| Formula | Symmetry | System | Theory | Atomic volume [Å³/atom] | experimental value |
|---|---|---|---|---|---|
| MgAgSb (magnesium silver antimonide) | P6₃mc | - | LDA | 21.4 | MgAgSb (I-4c2): volume 22.27 Å³/atom (diffraction) |
| MgCd₂Zn₃S₆ | Cm | - | r²SCAN | 21.9 | - |
| In2GaAlP4 | I-4 | - | GFN1-xTB (tight binding) | 23.8 | - |
| BaCaSbF | P4/nmm | - | PBEsol | 28.5 | - |
| pyrite-type PtSb2 | Pa-3 | -2.25% biaxial strain in the (001) plane | r²SCAN | 22.1 | unstrained PtSb2 (Pa-3): volume 22.28 Å³/atom (diffraction) |
| La₂LiCuZn₄ | Amm2 | - | PET-MAD-S 1.6 (machine-learned potential) | 19.4 | - |
| SnGeSSe₃ | Pm | - | PET-OMAD-S+D3(BJ) (machine-learned potential) | 21.5 | - |
| MgO | P42/mnm | -1% uniaxial strain along [110] | PBEsol | 12.3 | unstrained MgO (Fm-3m): volume 9.34 Å³/atom (300 K, diffraction) |